Crystal, Space group, System, Theory, Calculated smallest direct gap [eV], measured
wurtzite ZnO, -, +0.8% biaxial strain in the (11-20) plane, DD-r2SCANH, 2.712, unstrained ZnO (P63mc): band gap = 3.2 eV (bulk)
triclinic TeSe3O, "P1, No. 1", -1% biaxial strain in the (010) plane, r2SCAN50, 4.654, -
rhombohedral ZrSiC2, "R3m, No. 160", -, SCAN+rVV10, 1.288, -
V2MoO8, Cmm2, -, optB88-vdW, 1.410, -
triclinic N, "P-1, No. 2", at 2 GPa, DSH, 13.48, "N2 (Pa-3): optical gap = 8.5 eV (film, 6 K, VUV absorption)"
hcp Ar, -, at 8 GPa, evGW0@r2SCAN, 14.05, "Ar (solid, Fm-3m) at ambient pressure: band gap = 14.16 eV"
cubic NaSrAs, "F-43m, No. 216", -, TM, 1.627, -
tetragonal K2TeBr4I2, "I4/m, No. 87", -3% biaxial strain in the (001) plane, DFT-HSE06, 2.709, -